Simulation summary

Calculations on Hf1 S2 Se2 Sn1 in No. 156 (uniaxially strained by -2.25% along [11-20]) with DFT-HSE06 yield a calculated E_g^dir of 2.046 eV. Calculations on Pb3 Se1 Te2 in No. 187 with HSE06@PBE yield a calculated E_g^dir of 0.852 eV. Calculations on ordered W₀.₅Mo₀.₅S₂ in No. 187 (biaxially strained by +2.4% in the (0001) plane, cell otherwise fixed) with LDA (VWN) yield a calculated E_g^dir of 1.299 eV. Experiment gives unstrained W0.5Mo0.5S2 (alloy, P63/mmc) a smallest direct gap of 1.85 eV (photoluminescence). With HSE06@PBE, we obtain for Ga3 N1 P2 in No. 36 (uniaxially strained by +0.8% along [001]) a calculated E_g^dir of 2.576 eV. Calculations on As1 Ga1 P2 Se6 in No. 4 ((100) plane strained biaxially by -1%) with PBE0@PBE yield a calculated E_g^dir of 1.578 eV. Calculations on GeSe2 in I-42d with DFT (LDA) (remark: doubtful: it relaxed to a cell whose proportions differ from the given one's by over 8%) yield a calculated E_g^dir of 1.413 eV. Measurements on GeSe2 (P21/c) find a band gap of 2.5 eV (crystalline). Calculations on ordered Hf₀.₂₅Zr₀.₂₅Ti₀.₅O₂ in No. 6 (+4.5% [100]/[010] shear strain) with GLLB-SC yield a calculated E_g^dir of 5.987 eV. Calculations on AlCl3 in C2/m (+0.75% biaxial strain in the (001) plane) with DFT-HSE06 yield a calculated E_g^dir of 6.672 eV. Calculations on a free-standing 2D crystal of Bi2 Ge1 S2 Te2 (biaxial strain ε_∥ = +1.5%) with RPBE (remark: doubtful: the gap is so narrow that the bands may be crossed or inverted) yield a calculated E_g^dir of 0.244 eV. Calculations on Nb1 O5 Ta1 in No. 31 (uniaxially strained by -1.5% along [001]) with DFT-PBEsol yield a calculated E_g^dir of 2.927 eV. With HSE06@PBE, we obtain for Al1 In1 O3 in No. 161 (-4.5% [11-20] uniaxial strain, lateral dimensions fixed) a calculated E_g^dir of 4.481 eV. Calculations on In3 N6 Sc2 Y1 in No. 12 with revTPSS yield a calculated E_g^dir of 2.105 eV.